Within r²SCAN, YHfSb(100) [P4/nmm] (8.5 Å thick film) is found to have a surface energy of 1.43 J/m2.

Within GGA-PBEsol, a neutral Na vacancy (14-fold site) in Na5Co2S4Br [I4mm] (36-atom cell) is found to have a mean outward shift of the defect site's first shell of neighbours of -0.028 Å and a largest shift of a host atom of 0.177 Å.

Measurements on Co2MnGa (Fm-3m) find a saturation moment per atom of 1 μB (L21 full Heusler, single crystal, SQUID magnetometry). Heusler Co2MnGa [Fm-3m] was studied in r²SCAN, where its net moment equals 1.07 μB/atom.

Within optB88-vdW, Mg2Sc2Pd [I4/mmm] is found to have a theoretical band gap of 0.00 eV.

MgAu6Zn5 [Immm] was studied in r²SCAN, where its density of states within about 0.4 eV of the Fermi level equals 0.221 states/eV per atom.

Be at a substitutional site in Cu [Fm-3m] (6.25% Be doping) was studied in PBEsol+D3(BJ), where its density of states within about 0.4 eV of the Fermi level equals 0.285 states/eV per atom.

Neutral Cd on the Mg site (next to 3 S and 1 Se) in Mg3Cd3S2Se4 [P3m1] (36-atom simulation cell) was studied in GGA-PBEsol, where its theoretical widest gap near the Fermi level equals 1.057 eV and its theoretical gap between filled and empty levels equals 1.057 eV.

Within HSE12, Mg2Cd3SeTe4(11-20) [R3m] (6.8 Å thick film) is found to have a theoretical smallest direct gap of 2.785 eV.

Sc4PdNi2Zn(10-10) [R-3m] (6.5 Å thick film) was studied in r²SCAN, where its mean distance to the nearest neighbour equals 2.645 Å, its distance between the film's outermost nuclei equals 5.298 Å and its shortest distance between two atoms equals 2.402 Å.

Sc3Pd2NiSn3 [P31m] was studied in r²SCAN+SOC, where its density of states within about 0.4 eV of the Fermi level equals 0.349 states/eV per atom.

TiMo3S7Se [Pm] was studied in TM, where its density of states within about 0.4 eV of the Fermi level equals 0.321 states/eV per atom.

Within GGA-PBEsol, neutral interstitial O in GaAl7Sb8 [Cm] (32-atom supercell, referenced to the pure elements) is found to have a defect formation energy of -1.84 eV.